DFT results

S₇SeSn₃V (P3m1) (-1% biaxial strain in the (0001) plane) was studied in rVV10, where its out-of-plane strain normal to (0001) equals 1.024 %.
Mg₄Nb₂S₉ (P6₃/m) was studied in LAK (remark: doubtful: it includes the strain energy of another functional's geometry), where its formation energy from the elements equals -1.32 eV/atom.
Within DFT (PBEsol), Fe₆MnPt (P6̄m2) (remark: doubtful) is found to have a S-wave velocity of the polycrystalline material of 3.714 km/s and an elastic-constant Debye temperature T_D of 554.5 K.
In experiments on unstrained TeO2 (alpha-TeO2 (paratellurite), P41212), the smallest direct gap is 3.79 eV (powder, diffuse reflectance spectroscopy). alpha-TeO2 (P41212) (+3% biaxial strain in the (001) plane, other dimensions held) was studied in DFT (PBEsol), where its calculated lowest direct bandgap equals 2.818 eV.
Ag₂AuBiSn (P3m1) (on the lattice of AuIn2SnBi) was studied in DFT (PBEsol), where its reflectance at 589 nm equals 81.25 %, its index of refraction at 589 nm equals 1.068, its imaginary refractive index (589 nm) equals 4.303, its index of refraction at 193 nm equals 0.633 and its imaginary refractive index (193 nm) equals 1.491.
AuNiPdZn₃ (I4/mmm) was studied in r²SCAN+rVV10, where its mean atomic volume equals 13.5 A^3/atom.
GeNb₇ (Pm3̄) was studied in r2SCAN meta-GGA, where its density ρ equals 8.463 g cm⁻³, its mean distance to the closest neighbouring atom equals 2.657 Å, its lattice parameter along the a axis equals 5.215 Å and its mean radius of the first coordination shell around the niobium site equals 3.015 Å.
Within DD-r²SCANH, Cl₂H₈HgN₄ (C2/m) (on the lattice of ZnN4H8Cl2) is found to have a calculated lowest direct bandgap of 5.825 eV and a median of the optical transition energies of 12.85 eV.